DFT results

NbTiO4 in Pmn21, +1.2% isotropic strain within the (100) plane by SevenNet-l3i5 (machine-learned potential) -> volume 12 Å³ per atom
Ge5SiN8 in I-4, -3% isotropic strain within the (100) plane by PET-OMAD-S+D3(BJ) (machine-learned potential) -> volume 11 Å³ per atom
SiO2 (silica) in P6222, -1% isotropic strain within the (11-20) plane by PET-MAD-S 1.6 (machine-learned potential) -> volume 14 Å³ per atom [expt.: unstrained SiO2 (P6222): volume = 13.23 Å³/atom (diffraction)]
AuCuSn2 in P-3m1 by PET-OMAD-S (machine-learned potential) -> volume 20 Å³ per atom